Computed values

| Crystal | Symmetry | System | Method | Remark | Result | observed |
|---|---|---|---|---|---|---|
| Li2SnTeO6 | C2 | - | r2SCAN | - | magnetization M 0.00 μB per atom | - |
| Ba$_2$ZnSb$_2$ (100) | Ibam, no. 72 | - | RPBE | - | dissociative adsorption barrier of gas-phase NH$_3$ (RPBE) 1.16 eV; ΔE‡(NH$_3$* dissociation, RPBE) 1.58 eV; RPBE transition-state energy for NH$_3$ dissociation 1.16 eV; ΔE$_{ads}$ of undissociated NH$_3$ at the RPBE level -0.42 eV; final-state energy E$_{FS}$ for NH$_3$ dissociation (adjacent fragments, RPBE) 0.62 eV | - |
| Hf$_2$TiRe | Fm$\bar{3}$m, no. 225 | - | r²SCAN+rVV10 | - | magnetization M 0.56 μB per atom | - |
| aluminum-doped 4H-SiC with a doping concentration of 10^18.3 cm⁻³, grown at 2030 °C, an anion share of 1 and a hydrogen pressure of 10^−1 bar | - | - | VASP (PBEsol) | hydrogen from H2 or its compound with the anion, whichever gives it the lower chemical potential | log₁₀ of the valence-band hole concentration in cm⁻³ 17.67; acceptor energy level 0.160 eV; log10 of the compensating charge concentration in cm⁻³ 14.42; supersaturation of the dopant -1.52 eV | - |
| NaRa$_3$SbO$_6$ | R$\bar{3}$c, no. 167 | - | r2SCAN | - | formation energy per atom -2.40 eV atom⁻¹ | - |
| K$_4$SnSe$_4$ | Pnma, no. 62 | - | HSE06 | - | theoretical minimum direct band gap 2.67 eV | - |
| Sr2FeO4 | I4/mmm | - | r²SCAN+U | - | average volume per atom 13.2 Å³/atom | - |
| Na4(O2)(OH)2 | Cm | - | r2SCAN | - | ρ 2.35 g/cm³; energy above the convex hull of competing phases 56 meV atom⁻¹; energy of cohesion 3.32 eV atom⁻¹ | - |
| BaZrN$_2$ | P4/nmm, no. 129 | - | r2SCAN | - | formation energy per atom -1.53 eV atom⁻¹ | - |
| BaMo2As2 | Immm | - | r2SCAN | - | total density of states (TDOS) at E$_F$ 0.41 per eV per atom | - |
| Cu$_2$O containing 10^15 Mg atoms/cm³, grown at 600 °C and anion richness 1 (0 = anion-poor, 1 = anion-rich) | - | - | VASP (PBEsol with hybrid band edges) | - | log10 of the compensating charge concentration in cm⁻³ 18.15 | - |
| monoclinic GaTe | C2/m | - | r²SCAN+rVV10 | - | average volume per atom 30.4 Å³/atom | volume 29.94 Å³/atom (diffraction) |
| Rh2MnPb | Fm-3m | - | r2SCAN | - | magnetization M 1.26 μB per atom | saturation moment per atom 1.03 μB (saturation magnetisation) |
| Th$_7$Pt$_3$ | P6$_3$mc, no. 186 | - | r²SCAN+rVV10 | - | formation energy per atom -0.77 eV atom⁻¹ | - |
| LiCuSb (100) | F$\bar{4}$3m, no. 216 | - | r2SCAN | - | surface formation energy 0.94 J/m2 | - |
| famatinite Cu$_3$SbS$_4$ (112) | - | - | r2SCAN | - | surface formation energy 0.33 J/m2 | - |
| B-doped Si (10^19.15 cm⁻³) grown at 1200 °C | - | - | VASP (PBEsol with hybrid band edges) | - | log₁₀ of the valence-band hole concentration in cm⁻³ 19.15; acceptor energy level 0.0274 eV; supersaturation of the dopant -0.377 eV | - |
| K$_2$BaCe$_2$As$_4$ | R$\bar{3}$m, no. 166 | - | r²SCAN+rVV10 | - | theoretical minimum direct band gap 0.75 eV | - |
| HF in the presence of CC(F)(F)C(=O)O at a temperature of 250 °C and a pressure of 10000 Pa | - | - | Our DFT code (PBE-D3) | the pressure is the additive's, beside 1,000 Pa of HF | helper saddle energy (nitride) -0.55 eV; additive-assisted fraction of the nitride etch rate 0.60; saddle-point energy on oxide with the helper molecule 0.01 eV; log (base 10) of the selectivity factor for nitride 3.31 | - |
| In6WO12 | R-3 | - | HSE06 | - | theoretical electronic band gap 3.70 eV | - |
| TaPt$_5$Si | P4/nmm, no. 129 | - | r2SCAN | - | formation energy per atom -0.77 eV atom⁻¹ | - |
| KRh2Pb2 | I4/mmm | - | PBE | - | theoretical electronic band gap 0.00 eV | - |
| Heusler YPd2Pb | Fm-3m | (331) surface | r²SCAN+rVV10 | - | surface formation energy 1.37 J/m2 | - |
| gamma-magnesium hydride | - | - | PBEsol | - | formation energy per atom -0.21 eV atom⁻¹ | MgH2 (P42/mnm): formation enthalpy -74 kJ/mol, or -0.256 eV/atom (298 K) |
| YBiO$_2$Cl$_2$ | P4/nmm, no. 129 | - | r²SCAN+D4 | - | ρ 6.26 g/cm³; energy above the convex hull of competing phases 17 meV atom⁻¹ | - |
| ZrSeS$_2$ | P2$_1$/m, no. 11 | - | rev-vdW-DF2 | - | magnetization M 0.00 μB per atom | - |
| HO–Si(O)–O–Si–SH surface dimer at +0.5% strain | - | - | PBE | - | strain and steric energy 0.32 eV per dimer | - |
| OV⁰ in strained 3C-SiC (3 side C atoms, ε = (+2, +2, −2)%) | - | - | ΔSCF r²SCAN with Berry-phase dipoles | - | permanent dipole moment change Δμ$_z$ -0.417 D | - |
| SrCd$_2$Br$_6$ (0001) | R$\bar{3}$, no. 148 | - | r²SCAN+rVV10 | - | depth of the conduction band minimum below the vacuum level in semilocal DFT 4.06 eV; semilocal ionization energy 7.62 eV | - |
| Ca2HgBr6 | R-3 | against: CdTe | DD-RSH-CAM | - | theoretical electronic band gap from the dielectric-dependent range-separated hybrid DD-RSH-CAM 4.88 eV | - |
| Ge, doped with 10^18 cm⁻³ Cd, grown at 900 °C | - | - | VASP (PBEsol) | an upper limit | log10 of the compensating charge concentration in cm⁻³ 12 | - |
| Ca$_2$IrBe | P$\bar{3}$m1, no. 164 | - | r2SCAN | - | magnetization M 0.00 μB per atom | - |